We ran DFT-PBEsol on AlSc₄N₅ in I4/m (+0.75% uniaxial strain parallel to [001]) and found that its mean atomic volume is 10.7 Å3/atom.
We ran MACE-MPA-0 (machine-learned potential) on Cd₂HfSnO₆ in P4/mmm and found that its mean atomic volume is 13.4 Å3/atom.
When PdNi in Fd3̄m is calculated with EAM (force field), the mean atomic volume is 13.2 Å3/atom.
We ran MACE-MPA-0 (machine-learned potential) on W₂Mo₂Ge₃Si₅ in Pm (+1% uniaxial strain parallel to [010]) and found that its mean atomic volume is 14.3 Å3/atom.
We ran DFT-PBE on alpha-manganese sulfide ((001) in-plane biaxial strain of -1.2%) (remark: not the ground state) and found that its mean atomic volume is 16.3 Å3/atom. Experiment gives unstrained MnS (Fm-3m) a volume of 17.82 Å³/atom (diffraction).
When Ge₂SnSiO₈ in Immm ((010) in-plane biaxial strain of -0.8%) is calculated with DFT-PBEsol, the mean atomic volume is 9.6 Å3/atom.
When bcc niobium is calculated with DFT-PBE, the mean atomic volume is 18.1 Å3/atom. Measurements on it find a volume of 18.07 Å³/atom (diffraction).
When Ruddlesden–Popper Li₂SrNb₂O₇ in I4/mmm ((001) in-plane biaxial strain of -3%) is calculated with MACE-MPA-0 (machine-learned potential), the mean atomic volume is 12.2 Å3/atom. When unstrained Li2SrNb2O7 (I4/mmm) is measured, the volume is 11.76 Å³/atom (diffraction).
We ran DFT-PBEsol on SrVBi₂ in I4/mmm ((001) in-plane biaxial strain of -1%) and found that its mean atomic volume is 28.7 Å3/atom.
We ran DFT-PBEsol on KSrFe4As4 in C2/m (+0.5% uniaxial strain along [001]) and found that its mean atomic volume is 18.1 Å3/atom.
We ran vdW-DF on SnWO₅ in I4mm and found that its mean atomic volume is 19.7 Å3/atom.
When LiPt6Zn in P4/mmm is calculated with DFT-r2SCAN, the mean atomic volume is 14.5 Å3/atom.
When GeSb2S2Te2 in R3m (at 2 GPa) is calculated with rev-vdW-DF2, the mean atomic volume is 25.1 Å3/atom.
When AgCu₃O₂ in R3̄m (P = 4 GPa) is calculated with MACE-MPA-0+D3(BJ) (machine-learned potential), the mean atomic volume is 13.4 Å3/atom.
We ran SevenNet-l3i5 (machine-learned potential) on Li₂NbAsO₆ in R3 and found that its mean atomic volume is 10.8 Å3/atom.
We ran DFT-PBE on hexagonal zinc selenide and found that its mean atomic volume is 23.7 Å3/atom. As measured, it has a volume of 22.39 Å³/atom (diffraction).